Simulation summary

Crystal, Symmetry, lab value, Functional, Unit cell dimension a [angstrom]
Ga2Au, No. 225, a = 6.076 Å (C1), r2SCAN+D4, 6.071
L12 Pt3Lu, -, a = 4.027 Å (X-ray powder diffraction), r²SCAN, 4.052